{"compound": "SrPbSn2O6", "space_group": "I-42m, #121", "method": "DFT-PBE", "hole effective mass m_h* harmonically averaged over directions [m_e]": 1.529}
{"compound": "ordered Ge0.125Si0.875C", "space_group": "P3m1, #156", "method": "DFT-PBEsol", "formation energy per atom [eV per atom]": -0.19}
{"compound": "AlTaO4 (aluminium tantalate)", "space_group": "P1, #1", "method": "DFT-PBE", "cell volume per atom [Å³ per atom]": 12.9, "experiment": "AlTaO4 (C2/m): volume 11.73 Å³/atom (diffraction)"}
{"compound": "LiAgTa2O6", "space_group": "R3", "method": "MACE-MPA-0 (machine-learned potential)", "lowest q = 0 optical phonon frequency ν_opt (minus sign if imaginary) [cm-1]": 62.74}
{"compound": "ordered Ba0.5Sr0.5O", "space_group": "R-3m, #166", "method": "DFT-r2SCAN", "low-frequency dielectric constant": 28.7}
{"compound": "ordered Mg0.25Zn0.75O", "space_group": "Pmm2, #25", "system": "(001) in-plane biaxial strain of -1.5%", "method": "BLYP+D3", "cell volume per atom [Å³ per atom]": 12.4}
{"compound": "AuInSe2", "space_group": "P3m1", "method": "RPBE+D3", "remark": "doubtful: it includes the strain energy of another functional's geometry", "formation energy per atom [eV per atom]": -0.21}
{"compound": "Sb2AsPO10", "space_group": "C2, #5", "system": "+0.75% uniaxial strain parallel to [001]", "method": "HSE06@PBE", "calculated direct band gap [eV]": 3.745}
{"compound": "Ga4Al2P5As", "space_group": "Pmm2", "method": "DFT-PBEsol", "formation energy per atom [eV per atom]": -0.44}
{"compound": "Y2ScBN4", "space_group": "I4/mmm, #139", "method": "DFT-PBE", "remark": "without LO-TO splitting", "highest phonon wavenumber at q = 0 (without LO–TO splitting) [cm-1]": 788}
{"compound": "CuAl2 (copper dialuminide)", "space_group": "P-3m1, #164", "method": "SevenNet-0 (machine-learned potential)", "cell volume per atom [Å³ per atom]": 14.6, "experiment": "CuAl2 (I4/mcm): volume 14.96 Å³/atom (diffraction)"}
{"compound": "KSbS2", "space_group": "C2/c, #15", "system": "applied [001]–[010] shear of +3.38%", "method": "DFT-PBE", "hole effective mass m_h* harmonically averaged over directions [m_e]": 1.000}